Simulation summary

RbSnBr3 in Pm-3m by DFT (PBE) → E_form -1.27 eV per atom
BiScCaTe2Se2 in #10 by DFT (PBEsol) → E_form -1.10 eV per atom
GaInN2 in #156 by MACE-MPA-0 (machine-learned potential) → E_form -0.18 eV per atom
ZrTe2 in P-3m1 by DFT-LDA (remark: doubtful: it includes the strain energy of another functional's geometry) → E_form -0.92 eV per atom [lab value: formation enthalpy = -294.1 kJ/mol (powder, 298.15 K, fluorine combustion calorimetry)]